InAlPAs in Pmm2, S replacing As (S$_\text{As}$), doped with 12.5% sulfur / PBE (remark: doubtful: the moment doesn't fit the electron count, so bands are partly filled on this k-mesh) / theoretical largest energy gap near the Fermi level 0.696 eV / theoretical E$_{LUMO}$ − E$_{HOMO}$ 0.000 eV
NaAuF4 in I4/mcm, neutral F vacancy, 24-atom cell / PBE+D3 / theoretical largest energy gap near the Fermi level 1.777 eV / theoretical E$_{LUMO}$ − E$_{HOMO}$ 0.699 eV
orthorhombic barium chloride, neutral missing Ba atom (v$_\text{Ba}$), 24 atoms per supercell / r2SCAN / theoretical largest energy gap near the Fermi level 2.846 eV / theoretical E$_{LUMO}$ − E$_{HOMO}$ 2.537 eV
thortveitite (Sc2Si2O7) in C2/m, neutral O vacancy (site 3 of 3), 33-atom cell / mBJ / theoretical largest energy gap near the Fermi level 3.755 eV / theoretical E$_{LUMO}$ − E$_{HOMO}$ 3.755 eV
Ge$_{2}$ZrTiO$_{8}$ in C222, neutral O interstitial (O$_\text{i}$), 36 atoms per supercell / PBE / theoretical largest energy gap near the Fermi level 2.757 eV / theoretical E$_{LUMO}$ − E$_{HOMO}$ 2.757 eV
MgCd2ZnTe4 in I-4 / SCAN / theoretical largest energy gap near the Fermi level 1.604 eV / theoretical E$_{LUMO}$ − E$_{HOMO}$ 1.604 eV
strontium nickel molybdate (Sr$_{2}$NiMoO$_{6}$) in I4/m, N replacing O (N$_\text{O}$) (4-fold site), doped with 16.7% nitrogen / PBE0 / theoretical largest energy gap near the Fermi level 1.464 eV / theoretical E$_{LUMO}$ − E$_{HOMO}$ 1.464 eV / net spin magnetic moment per cell 1 μB / largest local spin magnetic moment μ$_{spin}$ 0.967 μB [observed: Sr2NiMoO6 (I4/m): band gap = 2.1 eV (nanostructure, optical absorption)]
cadmium magnesium oxide CdMgO$_{2}$ in P3m1, neutral Mg-on-Cd antisite (Mg$_\text{Cd}$), 36 atoms per supercell / HSE06 / theoretical largest energy gap near the Fermi level 2.359 eV / theoretical E$_{LUMO}$ − E$_{HOMO}$ 2.359 eV